DFT results

Mn2CrSe4 (space group P-42m); HSE06 (remark: doubtful); calculated VBM–CBM gap 0.8 eV
SrRhCl6 (space group R-3m); SevenNet-0 (machine-learned potential); elastic constant C44 9.41 GPa; ν_H 0.323; longitudinal acoustic velocity (polycrystalline average) 2.717 km/s; polycrystalline shear wave velocity 1.388 km/s; elastic-constant Debye temperature T_D 150.1 K
Ba6TiO8 (space group Fm-3m); TASK; calculated minimum direct band gap 3.843 eV
Bi2Se2Te (space group Pm); HSE06+D3(BJ); calculated VBM–CBM gap 0.6 eV [experiment: Bi2Se2Te (alloy, R-3m): band gap = 0.25 eV (ARPES at 10-80 K)]
Rb4PtAs2 (space group R-3m); LDA; electronic density of states near the Fermi level (within about 0.2 eV) 0.893 states/eV per atom; shear modulus (VRH average) 8.29 GPa; isotropic Young's modulus in the Voigt–Reuss–Hill (VRH) scheme 22.11 GPa; elastic constant C11 34.18 GPa; elastic constant C12 18.99 GPa; elastic constant C13 12.53 GPa
Ca4CdSn2 (space group R-3m), at 4 GPa; r²SCAN; electronic density of states near the Fermi level (within about 0.2 eV) 0.207 states/eV per atom
Co3Ni5 (space group P4/mmm); MACE-MPA-0 (machine-learned potential); heat of formation 0.0 eV/atom
BaBiCuTe2Se (space group Cmc21); r²SCAN; hole effective mass (harmonic mean over directions) 0.684 m_0
Ga2Se3 (space group P61); GGA-PBEsol; mean atomic volume 25 Å³ per atom [experiment: Ga2Se3 (Cc): volume = 24.56 Å³/atom (diffraction)]
TiNi3SiGe (space group P-6m2), under 4 GPa pressure; vdW-DF2; electronic density of states near the Fermi level (within about 0.2 eV) 0.762 states/eV per atom
MgCo2AsP (space group Fmm2), ordered Fmm2 structure; HISS; calculated VBM–CBM gap 0.0 eV
CaScZn2Ge2 (space group P-3m1); LDA; calculated VBM–CBM gap 0.0 eV
Mo2CdC (space group R3m); r²SCAN; heat of formation 0.0 eV/atom
NaScRuH6 (space group F-43m); WC; average electron effective mass 0.77 m_0
SrSb4 (space group P21/c); PET-MAD-S 1.6 (machine-learned potential); softest optical mode frequency at q = 0 (negative if unstable) 28.50 1/cm
Sc2Cr2CSi2 (space group C2/m); r²SCAN; shortest Cr–neighbor distance in the first coordination shell 1.877 angstrom; maximum first-shell Cr–neighbour separation r_max 1.877 angstrom